[r2SCAN meta-GGA] Al–Si co-doped polar o-phase ZrO2 (Pca2_1) with Al on 6.25% and Si on 3.12% of cation sites, compensated by vacancies on 1.56% of O sites, unstressed, disorder represented by a single Zr29Al2SiO63 quasirandom cell (remark: not checked against measurements; the polar phase is strongly distorted): lattice constant a = 5.282 Å, lattice constant b = 5.024 Å, c-axis length = 5.070 Å
[r2SCAN meta-GGA] wz-AlN:Mg,Ta with 4.17% Mg and 2.08% Ta as percentages of all cation sites, unstressed, disorder represented by a single Al45Mg2TaN48 quasirandom cell (remark: not checked against measurements): lattice constant a = 3.127 Å, c-axis length = 4.992 Å
[r2SCAN+rVV10] perovskite SrTiO3 with 1 Y_Ti and 1 Ta_Ti substitutions in 8 formula units, stress-free P1 cell, most stable ordering found, pseudocubic frame with a ≤ b ≤ c (remark: not checked against measurements): a = 3.955 Å, lattice parameter b = 3.957 Å, cell length c = 3.983 Å, V_cell/Z = 62.34 Å3, avg. ∠M–X–M (X = anion linking MX₆ octahedra) = 163.8 °, maximum deviation of the cell angles from 90° = 0.1 °
[DFT-LDA] polar orthorhombic HfO2 with both Sn substitution (6.25% of cation sites) and uncompensated O-site vacancies (1.56% of O sites), unstressed, disorder represented by a single Hf30Sn2O63 quasirandom cell (remark: not checked against measurements): lattice constant a = 5.193 Å, lattice constant b = 4.969 Å, c-axis length = 5.009 Å
[DFT (PBEsol)] Cd-doped wurtzite ZnO with Cd on 33.3% of cation sites, unstressed, disorder represented by a single Zn32Cd16O48 quasirandom cell (remark: not checked against measurements): lattice constant a = 3.350 Å, c-axis length = 5.369 Å
[DFT-LDA] Hf-doped rocksalt GaN with Hf on 18.8% of cation sites and charge-compensating cation vacancies on 6.25%, unstressed, disorder represented by a single Ga36Hf9N48 quasirandom cell (remark: not checked against measurements): lattice constant a = 4.276 Å
[r2SCAN meta-GGA] layered hexagonal GaN (layers constrained to be planar) with 16.7% of the cations replaced by Sc atoms that fill adjacent basal planes one after another, unstrained Ga40Sc8N48 supercell: lattice constant a = 3.396 Å, c-axis length = 4.580 Å
[r2SCAN+rVV10] zincblende GaN with 50% Er cation substitution, unstressed, disorder represented by a single Ga24Er24N48 quasirandom cell (remark: not checked against measurements): lattice constant a = 4.838 Å
[r2SCAN meta-GGA] zb-Al0.75Sc0.25N:Ca,Zr with Ca on 4.17% and Zr on 4.17% of cation sites, unstressed, disorder represented by a single Al32Sc12Zr2Ca2N48 quasirandom cell (remark: not checked against measurements): lattice constant a = 4.557 Å
[r2SCAN meta-GGA] Ca1 Cu2 Si2 in I4/mmm, no. 139: a = 4.0353 Å, unit cell dimension c = 9.8507 Å; vs observed: a = 4.04, c = 10 Å
[r2SCAN+rVV10] polar Pca2₁ Hf0.5Zr0.5O2 containing Ca on 3.12% of cation sites together with compensating O-site vacancies on 1.56% of O sites, (111) film, equibiaxial strain -2%, one SQS realization, cell contents Zr16Hf15CaO63 (remark: not checked against measurements): lattice constant a = 5.207 Å, lattice constant b = 5.014 Å, c-axis length = 5.053 Å
[DFT-LDA] anatase TiO2 with 1 Al for Ti and 1 F for O in 8 formula units, lowest arrangement found, stress-free, space group Cm, the ideal anatase cell's axes a ≤ b (remark: not checked against measurements): a = 3.727 Å, lattice parameter b = 3.733 Å, cell length c = 9.432 Å, V_cell/Z = 32.80 Å3, maximum deviation of the cell angles from 90° = 0.1 °
[r2SCAN meta-GGA] layered hexagonal (held flat) AlN with Gd on 33.3% of the cation sites, clamped to the wurtzite phase's (0001) plane at +2% biaxial strain, one quasi-random Al32Gd16N48 cell (remark: not checked against measurements): lattice constant a = 3.423 Å, c-axis length = 4.934 Å
[DFT-LDA] rutile TiO2 with 2 Ti replaced by Al and 1 oxygen vacancy in a supercell of 16 formula units, most stable candidate in the search, +1% biaxially strained (110) layer with Cm symmetry, rutile prototype axes with b ≥ a (remark: not checked against measurements; the rutile cell can't hold a distortion that may lower it; for one orientation of the dopants): a = 4.546 Å, lattice parameter b = 4.546 Å, cell length c = 2.941 Å, V_cell/Z = 30.40 Å3, maximum deviation of the cell angles from 90° = 0.2 °
[DFT-LDA] polar Pca2₁ HfO2 containing Gd on 6.25% of cation sites together with compensating O-site vacancies on 1.56% of O sites, (001) film, equibiaxial strain 0%, one SQS realization, cell contents Hf30Gd2O63 (remark: not checked against measurements): lattice constant a = 5.199 Å, lattice constant b = 4.996 Å, c-axis length = 5.029 Å
[r2SCAN+rVV10] zb-GaN:Zn,Nb with Zn on 16.7% and Nb on 8.33% of cation sites, unstressed, disorder represented by a single Ga36Zn8Nb4N48 quasirandom cell (remark: not checked against measurements): lattice constant a = 4.537 Å
[r2SCAN+rVV10] polar orthorhombic (Pca21) ZrO2 with La on 6.25% of the cation sites and Nb on 6.25% of the cation sites, unstressed, disorder represented by a single Zr28La2Nb2O64 quasirandom cell (remark: not checked against measurements): lattice constant a = 5.293 Å, lattice constant b = 5.097 Å, c-axis length = 5.116 Å
[r2SCAN meta-GGA] elemental rhodium in Fm-3m, no. 225, hydrostatic pressure fixed at 8 GPa: a = 3.767 Å; vs observed: Rh (fcc, Fm-3m) at ambient pressure: a = 3.804 Å
[r2SCAN+rVV10] zincblende Al0.83Sc0.17N with 4.17% Gd cation substitution, unstressed, disorder represented by a single Al38Sc8Gd2N48 quasirandom cell (remark: not checked against measurements): lattice constant a = 4.487 Å
[r2SCAN meta-GGA] B2 YMg in Pm-3m: a = 3.815 Å; vs observed: a = 3.81 Å (diffraction)
[r2SCAN meta-GGA] layered hexagonal AlN (layers constrained to be planar) with 25% of the cations replaced by B atoms that fill adjacent basal planes one after another, unstrained Al36B12N48 supercell (remark: not checked against measurements): lattice constant a = 3.269 Å, c-axis length = 4.096 Å
[r2SCAN meta-GGA] zincblende Al0.67Sc0.33N with 8.33% Lu cation substitution, unstressed, disorder represented by a single Al28Sc16Lu4N48 quasirandom cell (remark: not checked against measurements): lattice constant a = 4.597 Å
[r2SCAN+rVV10] wz-Al0.67Sc0.33N:Ca,Hf with 8.33% Ca and 8.33% Hf as percentages of all cation sites, unstressed, disorder represented by a single Al24Sc16Hf4Ca4N48 quasirandom cell (remark: not checked against measurements): lattice constant a = 3.387 Å, c-axis length = 4.962 Å
[r2SCAN+rVV10] rutile-based superlattice of TiO2 and HfO2 layered parallel to the (001) plane, fully relaxed C2/m cell, repeat of 5 + 1 cation layers, referred to ideal rutile axes, a no longer than b (remark: not checked against measurements; the rutile cell can't hold a distortion that may lower it): a = 4.628 Å, lattice parameter b = 4.628 Å, cell length c = 3.000 Å, V_cell/Z = 32.12 Å3, maximum deviation of the cell angles from 90° = 0.5 °